Computed values

## K2CuCl3 (potassium trichlorocuprate(I)) in Pnma, No. 62
r2SCAN+rVV10 results
calculated VBM–CBM gap: 2.6 eV

## As4 Sn3 Sr1 in R-3m, No. 166
r2SCAN+rVV10 results
calculated VBM–CBM gap: 0.0 eV

## Na2Zn(N3)4 in C2/m
hybrid DFT (HSE06) results
calculated VBM–CBM gap: 4.0 eV

## NaSnF3 (sodium tin trifluoride) in R3c, No. 161
hybrid DFT (HSE06) results
calculated VBM–CBM gap: 5.2 eV

## B2 Lu1 O6 Y1 in R-3, No. 148
DD-r2SCANH with spin-orbit coupling results
calculated VBM–CBM gap: 8.7 eV

## Bi2O2S (bismuth oxysulphide) in Cmce, No. 64
r2SCAN+rVV10 results
calculated VBM–CBM gap: 1.2 eV

## ordered Zr0.5Ti0.5O2 in Pc, No. 7
hybrid DFT (HSE06) results
calculated VBM–CBM gap: 4.8 eV
observed: Zr0.5Ti0.5O2 (alloy, Pbcn): band gap 3.65 eV (diffuse reflectance at room temperature)

## SiAsH in P3m1
HSE06+D3 results
calculated VBM–CBM gap: 2.4 eV